DFT (PBEsol) gives InN (indium nitride) (remark: doubtful) a single-crystal elastic constant C44 of 47.16 GPa, a Hill-averaged Poisson ratio of 0.328, a Vickers hardness (empirical model) of 7.997 GPa, a longitudinal wave speed c_L in a polycrystal of 5.454 km s⁻¹, a polycrystalline transverse sound velocity of 2.761 km s⁻¹ and a θ_D from the mean sound velocity of 370.4 K. Experiment gives it a nanoindentation hardness of 8.8 GPa (295 K, nanoindentation on the basal faces) and a Debye temperature of 660 K (298 K). Experiment gives InN (P63mc) a C44 of 55 GPa (film, grazing-incidence inelastic x-ray scattering).

CHGNet 0.3.0 (machine-learned potential) predicts that Pb3SeTe2 (space group P-3m1, No. 164) has a B_0 of 31 GPa.

AM05 predicts that rock-salt HfC (space group Fm-3m) has a V/N of 12.2 Å3/atom.

DFT (PBE) predicts that In2AlP2As (space group P3m1) (+3% biaxial strain in the (0001) plane, other dimensions held) has a mean nearest-neighbour distance of 2.532 Å, a shortest P nearest-neighbour distance of 2.392 Å and a distance from phosphorus to the furthest atom in its first coordination sphere of 2.620 Å.

HSE06@PBE gives AlGaIn2O6 (space group R3, No. 146) ((0001) plane strained biaxially by -3%, remaining dimensions unchanged) a calculated energy band gap of 3.93 eV.

PET-OMat-S (machine-learned potential) gives ilmenite-type lithium niobate ((0001) biaxial strain, ε = -1.2%) (remark: without LO-TO splitting) an ω_max(Γ) of 761 cm^-1. Experimentally, unstrained LiNbO3 (R-3) has a highest zone-centre phonon of 738 cm⁻¹ (powder, Raman scattering).

DFT (PBEsol) predicts that titanium aluminum carbide 312 MAX phase has an electronic DOS in a window of about ±0.4 eV centered on the Fermi energy of 0.321 states/eV per atom.

DFT (PBEsol) predicts that Li3SbTe4 (space group Pm-3m, No. 221) has a V/N of 25.5 Å3/atom.